r2SCAN gives orthorhombic RbCdZrF7 (space group No. 63) an atomic volume of 16 Å3/atom.

r²SCAN+rVV10 predicts that rhombohedral PdHfF6 (space group No. 148) has a theoretical density of 5.87 g/cm³, an energy relative to competing phases of 59 meV/atom and a cohesive energy per atom of 5.11 eV/atom.

HSE06 predicts that BaZnO2 (space group P3121) has a computed bandgap of 4.0 eV.

PBE predicts that NaCuSe (space group P4/nmm) has an atomic volume of 19 Å3/atom. Experiment gives it a volume of 19.11 Å³/atom (diffraction).

r2SCAN predicts that Li2Sr3Rh7 (space group R-3m) (remark: the magnetic order is undecided) has a maximum local magnetic moment of 0.29 Bohr magnetons, a magnetisation μ_0M of 0.09 T, an absolute value of the spin polarization at E_F of 7 % and an energy advantage of parallel spin alignment over the best alternative arrangement of 0.0 meV per magnetic atom.

r2SCAN predicts that calcite-type NaNO3 has a theoretical density of 2.32 g/cm³, an energy relative to competing phases of -249 meV/atom and a cohesive energy per atom of 3.88 eV/atom. As measured, NaNO3 (R-3c) has a density of 2.29 g/cm³ (nitratite, specific gravity) and a cohesive energy of 1795.4 kJ/mol (enthalpy of atomisation at 298 K).

HSE06 predicts that trigonal TlAl3P2S2 (space group No. 156) has a computed bandgap of 1.2 eV.

r2SCAN predicts that orthorhombic Ga4AlAs5 (space group No. 36) has a high-frequency dielectric constant ε_∞ (r2SCAN) of 10.27.

RPBE predicts that the (112) face of tetragonal Hf2Pd3Au3 (space group No. 115) has a RPBE adsorption energy of C of 3.30 eV, a RPBE adsorption energy of O of -0.81 eV and a difference in energy of adsorption (C minus O) at the GGA-RPBE level of 4.11 eV.

r2SCAN gives the (103) face of tetragonal TbCo2Si2 (space group No. 139) (without spin polarization) a work function Φ of 4.1 eV.

r²SCAN+rVV10 predicts that tetragonal Mg2PdAg (space group No. 123) has an E_form of -0.4 eV/atom.

r²SCAN+rVV10 gives the (010) surface of LiInO2 (space group Pna21) an ionisation potential from a semi-local functional of 6.72 eV and a semi-local DFT electron affinity (EA) of 4.58 eV.

r2SCAN predicts that trigonal ErAl2Si2 (space group No. 164) (remark: 4f moments left out) has a net spin moment of 0.0 μ_B/atom.

r2SCAN gives monoclinic PtAu5Cd (space group No. 8) a computed bandgap of 0.0 eV.

HSE06 gives trigonal Th2N2S (space group No. 164) a computed minimum direct band gap of 2.60 eV.

r2SCAN predicts that NiCuSb2 (space group Pnnm) has an E_form of -0.1 eV/atom.

VASP (PBEsol) predicts that GaAs–40% GaP solid solution with 10^18.7 cm⁻³ Be doping, grown at 850 °C (anion share 0.7) (remark: in holes, at the solubility limit) has a log10 doping limit (cm⁻³) of 20.57.

r2SCAN predicts that half-Heusler TbNiSb has a theoretical density of 8.87 g/cm³ and an energy relative to competing phases of -72 meV/atom.

r2SCAN gives hexagonal SmPd2Au3 (space group No. 191) (remark: 4f moments left out) a net spin moment of 0.0 μ_B/atom.

HSE06 with PBE spin-orbit shift and PBE potential alignment predicts that the cation-first junction between InAs and underlying In2PAs held at +1.5% strain (remark: positive if it keeps its carrier in the second material) has a valence band offset (VBO) of -0.107 eV and a CB offset of -0.252 eV.

r2SCAN gives tetragonal PrFe2P2 (space group No. 139) an E_form of -0.9 eV/atom.

r2SCAN gives rhombohedral KAuH2 (space group No. 166) a net spin moment of 0.0 μ_B/atom.

r2SCAN gives the (100) face of tetragonal Ti4Ni4Si7 (space group No. 139) (remark: on (100), nearest to Ti) a dissociation barrier of adsorbed H2 (r2SCAN) of 0.16 eV and an energy of the H2 dissociation transition state with the r2SCAN functional of -0.25 eV.

r²SCAN+rVV10 gives tetragonal Sr2ZnBeF8 (space group No. 82) a net spin moment of 0.0 μ_B/atom.